Formula  Space group  Case  observed  Method  Remark  Atomic volume [Å^3/atom]
Ge3Sn3N8  R-3m  -2% biaxial strain in the (11-20) plane  -  SevenNet-l3i5 (machine-learned potential)  -  11.7
Mn6Zn2CSe  P4/mmm  -  -  PBEsol  -  13.6
Zr2PbSiO8  I-4m2  +0.8% uniaxial strain along [001]  -  PET-MAD-S 1.6 (machine-learned potential)  -  12.5
cubic MnPtSb  P$\bar{4}$3m  -  MnPtSb (F-43m): volume = 19.86 Å³/atom (diffraction)  PBEsol  -  19.8
CaCd2P2  P-3m1  at 1.5 GPa  CaCd2P2 (P-3m1) at ambient pressure: volume = 22.28 Å³/atom (diffraction)  PBE  -  22.2
monoclinic In$_{5}$GaAs$_{6}$  Pm  -  -  PBE  -  28.5
hexagonal W$_{3}$MoS$_{8}$  P$\bar{6}$m2  -  -  vdW-DF-cx  -  17.7
hexagonal LaCrGe$_{3}$  P6$_{3}$/mmc  -2% biaxial strain parallel to (0001)  unstrained LaCrGe3 (P63/mmc): volume = 19.20 Å³/atom (295 K, diffraction)  CHGNet 0.3.0 (machine-learned potential)  -  19.0
orthorhombic PbBr$_{2}$  Cmce  +0.5% biaxial strain parallel to (001)  unstrained PbBr2 (Pnma): volume = 30.32 Å³/atom (diffraction)  rev-vdW-DF2  -  36.6
tetragonal LaLuN$_{2}$  P4/mmm  -  -  PET-OMat-S (machine-learned potential)  -  16.2
cubic GeTiO$_{3}$  -  -  -  MACE-MPA-0 (machine-learned potential)  -  11.8
orthorhombic LiSr$_{2}$Co$_{3}$O$_{6}$  Fmmm  -  -  PBE+U  -  12.6
WC-type WN  -  +0.8% biaxial strain parallel to (0001)  unstrained WN (P-6m2): volume = 10.23 Å³/atom (diffraction)  PBE  -  10.5
tetragonal Al$_{2}$CoNi  P4/mmm  -  -  LDA  -  11.2
monoclinic Zr$_{2}$Mo$_{5}$CrN$_{8}$  P2/m  -  -  PET-OMat-S (machine-learned potential)  -  10.4
monoclinic MoPAs  Cm  +2.4% uniaxial deformation along [100]  -  r²SCAN  -  16.0
trigonal Zr$_{3}$Ta$_{3}$Al$_{2}$C$_{4}$  P3m1  -  -  MACE-MPA-0 (machine-learned potential)  -  14.4
trigonal MgZnO$_{2}$  P3m1  -  -  PBE+D3(BJ)  -  12.1
tetragonal SbFeO$_{3}$  P4mm  -  -  PET-OMat-S (machine-learned potential)  not the ground state  13.5
tetragonal Y$_{9}$Co$_{2}$As$_{4}$  P4/mbm  -  -  PBE  -  23.4
rhombohedral NiPt  R$\bar{3}$m  under 1.5 GPa  -  PBEsol  -  12.9
orthorhombic ThWB$_{4}$  Cmmm  -  -  PBEsol  -  11.1
TaNb5Sb6  Cm  -  -  r²SCAN  -  21.3
tetragonal SrAl$_{4}$  I4/mmm  +1.6% biaxial strain parallel to (100)  -  PBEsol  -  22.2